| Crystal | Space group | Case | Method | Result | experiment |
|---|---|---|---|---|---|
| monoclinic PtB (platinum monoboride) | C2/m, no. 12 | - | r2SCAN meta-GGA | lattice constant a 5.333 Å; lattice constant b 3.082 Å; lattice constant c 5.941 Å; density 14.68 g/cm³; mean distance to the nearest neighbour 2.076 Å; mean distance from Pt to its 4 nearest neighbours 2.127 Å | PtB (hexagonal, P63/mmc): density 17.25 g/cm³ (theoretical density from lattice) |
| trigonal HfTa₃Nb₂C₆ | P3m1, no. 156 | - | r2SCAN meta-GGA | lattice constant a 3.180 Å; lattice constant c 15.57 Å; density 11.93 g/cm³; mean distance to the nearest neighbour 2.239 Å | - |
| SnSi3 | P-3m1 | at 1.5 GPa | r2SCAN meta-GGA | lattice constant a 4.000 Å; lattice constant c 13.30 Å; density 3.659 g/cm³; mean distance to the nearest neighbour 2.406 Å; shortest distance from Sn to its first shell of neighbours 2.513 Å; longest distance from Sn to its first shell of neighbours 2.592 Å | - |
| hexagonal BaRh₃B₂ | P6/mmm, no. 191 | (0001)-plane biaxial strain: +1% | r2SCAN meta-GGA | lattice constant a 5.800 Å; lattice constant c 2.944 Å; density 9.055 g/cm³; mean distance to the nearest neighbour 2.348 Å; shortest distance from Rh to its first shell of neighbours 2.229 Å; longest distance from Rh to its first shell of neighbours 2.229 Å | - |
| monoclinic Ca₆Se₃O₂ | C2/m, no. 12 | (001)-plane biaxial strain: -0.5% | r2SCAN meta-GGA | lattice constant a 6.562 Å; lattice constant b 11.77 Å; lattice constant c 6.712 Å; density 3.411 g/cm³; mean distance to the nearest neighbour 2.586 Å; shortest distance from Se to its first shell of neighbours 2.814 Å | - |
| monoclinic La₄AlGa₃ | Cm, no. 8 | - | r2SCAN meta-GGA | lattice constant a 9.254 Å; lattice constant b 8.537 Å; lattice constant c 6.221 Å; density 5.769 g/cm³; mean distance to the nearest neighbour 2.934 Å; β of the conventional cell 112.0 ° | - |
| orthorhombic ScGeSe₃ | Cmc2₁, no. 36 | (010)-plane biaxial strain: +1% | r²SCAN+rVV10 | lattice constant a 3.816 Å; lattice constant b 18.76 Å; lattice constant c 6.766 Å; density 4.861 g/cm³; mean distance to the nearest neighbour 2.571 Å; shortest distance from Se to its first shell of neighbours 2.483 Å | - |
| tetragonal Ag₂HgSiS₄ | I4̄2m, no. 121 | - | r2SCAN meta-GGA | lattice constant a 5.567 Å; lattice constant c 11.57 Å; density 5.303 g/cm³; mean distance to the nearest neighbour 2.297 Å | - |
| hexagonal AuLiIn₂O₄ | P6̄m2, no. 187 | under 4 GPa pressure | r2SCAN meta-GGA | lattice constant a 3.260 Å; lattice constant c 11.88 Å; density 7.557 g/cm³; mean distance to the nearest neighbour 1.958 Å; mean distance from the Li site to its 2 nearest neighbours 1.744 Å | - |
| 3R-niobium disulfide | - | - | r²SCAN+D3(BJ) | lattice constant a 3.332 Å; lattice constant c 18.18 Å; density 4.474 g/cm³; mean distance to the nearest neighbour 2.472 Å; shortest distance from Nb to its first shell of neighbours 2.470 Å; longest distance from Nb to its first shell of neighbours 2.474 Å | a = 3.33, c = 17.891 Å (rhombohedral), density 4.4 g/cm³ (rhombohedral, 298 K) |
| tetragonal Ag₂Cu | P4/mmm, no. 123 | - | r2SCAN meta-GGA | lattice constant a 2.823 Å; lattice constant c 11.56 Å; density 10.06 g/cm³; mean distance to the nearest neighbour 2.720 Å | - |
| rhombohedral TiSiC₂ | R3m, no. 160 | (0001)-plane biaxial strain: -1% | r2SCAN meta-GGA | lattice constant a 3.152 Å; lattice constant c 32.12 Å; density 3.604 g/cm³; mean distance to the nearest neighbour 1.930 Å; shortest distance from Si to its first shell of neighbours 1.883 Å; longest distance from Si to its first shell of neighbours 1.919 Å | - |
| SnTe2 | P-3m1 | - | rVV10 | lattice constant a 4.459 Å; lattice constant c 5.721 Å; density 6.303 g/cm³; mean distance to the nearest neighbour 3.118 Å; mean distance from Te to its 3 nearest neighbours 3.118 Å | - |
| triclinic LiC₂HO₂ | P1̄, no. 2 | -1.5% uniaxial deformation along [100] | r2SCAN meta-GGA | lattice constant a 3.271 Å; lattice constant b 4.937 Å; lattice constant c 7.486 Å; density 1.837 g/cm³; mean distance to the nearest neighbour 1.315 Å; shortest distance from Li to its first shell of neighbours 1.933 Å | LiC2HO2 (P-1): a = 3.339, b = 4.93, c = 7.474 Å (120 K, X-ray diffraction, on the paper's own axes) |
| InGaAlP3 | P63mc | - | r2SCAN meta-GGA | lattice constant a 3.955 Å; lattice constant c 19.60 Å; density 3.808 g/cm³; mean distance to the nearest neighbour 2.396 Å | - |
| half-Heusler MgPtSb | - | - | r2SCAN meta-GGA | lattice constant a 6.288 Å; density 9.113 g/cm³; mean distance to the nearest neighbour 2.723 Å; mean distance from Mg to its 4 nearest neighbours 2.723 Å | a = 6.263 Å (filled zincblende type) |
| La2YScO6 | P-6m2 | - | r2SCAN meta-GGA | lattice constant a 6.070 Å; lattice constant c 6.169 Å; density 4.283 g/cm³; mean distance to the nearest neighbour 2.264 Å | - |
| cubic SrLaAgSn | F4̄3m, no. 216 | - | r2SCAN meta-GGA | lattice constant a 7.860 Å; density 6.198 g/cm³; mean distance to the nearest neighbour 3.403 Å | - |
| LiNbO3-type magnesium titanate | - | -1.5% uniaxial deformation along [0001] | r2SCAN meta-GGA | lattice constant a 5.084 Å; lattice constant c 13.53 Å; density 3.954 g/cm³; mean distance to the nearest neighbour 1.895 Å; shortest distance from Ti to its first shell of neighbours 1.860 Å; longest distance from Ti to its first shell of neighbours 1.860 Å | MgTiO3 (LiNbO3-type, R3c): a = 5.077, c = 13.716 Å (quenched from 21 GPa and 1600 °C, measured at ambient pressure, powder X-ray diffraction); unstrained MgTiO3 (R-3): density 3.91 g/cm³ (298 K) |
| BaCdAu2Ag | F222 | - | GGA-PBEsol | lattice constant a 6.140 Å; lattice constant b 6.152 Å; lattice constant c 12.64 Å; density 10.45 g/cm³; mean distance to the nearest neighbour 2.893 Å; mean distance from Ag to its 8 nearest neighbours 2.945 Å | - |
| rhombohedral Cd₂Zn₃SSe₄ | R3m, no. 160 | - | HSE06 hybrid DFT | lattice constant a 4.113 Å; lattice constant c 50.64 Å; density 5.163 g/cm³; mean distance to the nearest neighbour 2.468 Å; shortest distance from S to its first shell of neighbours 2.342 Å; longest distance from S to its first shell of neighbours 2.535 Å | - |
| NaHf2N3 | P-3m1 | - | r2SCAN meta-GGA | lattice constant a 3.238 Å; lattice constant c 8.315 Å; density 9.280 g/cm³; mean distance to the nearest neighbour 2.224 Å; mean distance from Hf to its 6 nearest neighbours 2.228 Å | - |
| cubic ZrPtNi₄ | F4̄3m, no. 216 | under 2.5 GPa pressure | r2SCAN meta-GGA | lattice constant a 6.700 Å; density 11.51 g/cm³; mean distance to the nearest neighbour 2.493 Å; shortest distance from Pt to its first shell of neighbours 2.776 Å; longest distance from Pt to its first shell of neighbours 2.901 Å; change in volume -1.096 % | - |
| Fr2CuAgTiS4 | C222 | - | r2SCAN meta-GGA | lattice constant a 6.084 Å; lattice constant b 14.23 Å; lattice constant c 5.717 Å; density 5.325 g/cm³; mean distance to the nearest neighbour 2.619 Å; shortest distance from S to its first shell of neighbours 2.287 Å | - |